How well do first-principles methods describe Hf(HPO4)2·H2O (P21/c)?

Volume: calculated: r2SCAN+rVV10 10.6 Å³/atom | lab: 11.15 Å³/atom (diffraction)